r²SCAN gives the (0 1 0) face of YSc5S6 (yttrium scandium sulfide) (C2/m, #12) (film thickness 11.0 Å) a vacuum work function of 2.92 eV.
HISS predicts that the (1 0 0) face of La5GaSe4 (lanthanum gallium selenide) (I4/m, #87) (film thickness 14.4 Å) has a vacuum work function of 2.43 eV.
HSE03 predicts that the (1 1 0) face of Si2C (disilicon carbide) (I4_1/amd, #141) (film thickness 5.7 Å) has a vacuum work function of 5.13 eV.
GGA-PBEsol predicts that the (1 0 0) face of CaCu2Al2 intermetallic (I4/mmm, #139) (film thickness 4.1 Å) has a vacuum work function of 3.67 eV.
r²SCAN predicts that the (010) surface of AlCu (P21/m) (6.0 Å film) has a vacuum work function of 4.71 eV.
r²SCAN gives the (11-20) face of AuSn2Bi intermetallic (R-3m, #166) (film thickness 4.2 Å) a vacuum work function of 4.45 eV.
r²SCAN gives a (001) surface slab of Fe3Co4 intermetallic (around 10 Å thick, {100} surface in the parent cubic setting, substitutional Mn on the outermost Co sites) a vacuum work function of 3.61 eV.
r²SCAN+D3(BJ)-ATM predicts that the (11-20) face of HfTaVC2 (hafnium tantalum vanadium carbide) (R3m, #160) (film thickness 4.7 Å) has a vacuum work function of 3.33 eV.
HSE gives the (10-10) face of ZnHfN2 (zinc hafnium nitride) (R-3m, #166) (film thickness 9.5 Å) (remark: doubtful) a vacuum work function of 4.63 eV.
HSE gives the (010) surface of AgGeSiP3 (Cm) (5.6 Å film) a vacuum work function of 5.52 eV.
MS1 gives the (10-10) face of ZrTiSn intermetallic (P-62m, #189) (film thickness 19.3 Å) a vacuum work function of 3.70 eV.
r²SCAN+SOC predicts that the (1 0 0) face of YPd2Ge2 (yttrium palladium germanide) (I4/mmm, #139) (film thickness 6.3 Å) has a vacuum work function of 4.25 eV.
HSE gives the (0 1 0) face of Y3Co2Sn3 intermetallic (C2/m, #12) (film thickness 10.8 Å) a vacuum work function of 4.31 eV.
optB88-vdW predicts that the (1 0 0) face of BaAgCuSb2 (barium silver copper antimonide) (P4/nmm, #129) (film thickness 4.7 Å) has a vacuum work function of 3.76 eV.
GGA-PBEsol predicts that a (100) film of Ta7Mo (about 9 Å thick ({110} on the underlying cubic axes), with Cr for the outermost Mo) has a vacuum work function of 4.74 eV.
HSE gives a (110) surface slab of SrZrPt2 intermetallic (about 10 Å thick, orientation given in the ordered crystal's axes, with barium in place of the outermost strontium) a vacuum work function of 2.63 eV.
r²SCAN+rVV10 gives the (10-10) face of ScNi2Sb (scandium nickel antimonide) (P6_3/mmc, #194) (film thickness 7.2 Å) a vacuum work function of 3.70 eV.
HSE predicts that the (100) surface of Ta2AuAl (I4/mmm) (9.7 Å film) has a vacuum work function of 4.23 eV.
HSE gives the (001) surface of SrIn2Bi (Pmmn) (15.2 Å film) a vacuum work function of 3.39 eV.
r²SCAN+SOC gives the (110) surface of Hf2RhAu3 (P4mm) (9.8 Å film) a vacuum work function of 4.61 eV.
WC gives the (11-20) face of RuCoNi2 intermetallic (P-6m2, #187) (film thickness 6.4 Å) a vacuum work function of 4.25 eV.
r²SCAN predicts that the (100) surface of Th2NSbO (I-4m2) (10.0 Å film) has a vacuum work function of 2.91 eV.
HSE predicts that the (0 1 0) face of La5RuSn2 intermetallic (Pbam, #55) (film thickness 6.2 Å) has a vacuum work function of 2.82 eV.
HSE gives the (0 1 0) face of La3Au2Si4 (lanthanum gold silicide) (C2/m, #12) (film thickness 8.5 Å) a vacuum work function of 3.39 eV.
GGA-PBEsol gives the (1 1 0) face of CoNi3Cu2 intermetallic (P4mm, #99) (film thickness 3.5 Å) a vacuum work function of 4.95 eV.
TASK gives the L21 Ag2DyIn (1 1 0) surface (film thickness 4.9 Å) a vacuum work function of 2.89 eV.
HSE gives a (110) surface slab of Ni4Zn intermetallic (around 12 Å thick, {210} surface in the parent cubic setting, substitutional Pt on the outermost Ni sites) (remark: doubtful) a vacuum work function of 4.66 eV.
HSE predicts that the (1 0 0) face of Y3Sn7 intermetallic (Cmmm, #65) (film thickness 6.5 Å) has a vacuum work function of 3.92 eV.
r²SCAN gives a sheet of SnMoS3Se (C2/m) (1 layer) (remark: doubtful) a vacuum work function of 5.78 eV.
MVS gives a (0001) surface slab of Pt2AuSn4 intermetallic (about 9 Å thick, orientation given in the ordered crystal's axes, with aluminum in place of the outermost tin) a vacuum work function of 4.54 eV.
HSE06+D3(BJ) predicts that a free-standing 2D crystal of TiTe2 (titanium(IV) telluride) (P6_3mc, #186) (1-layer-thick film) (remark: doubtful) has a vacuum work function of 4.75 eV. When TiTe2 (1T-CdI2 type, P-3m1) is measured, the work function is 5.5 eV ((001) face, very-low-energy electron diffraction).
vdW-DF3-opt1 gives the (010) surface of Sr2Ni2Sn2N (C2/m) (10.4 Å film) a vacuum work function of 3.86 eV.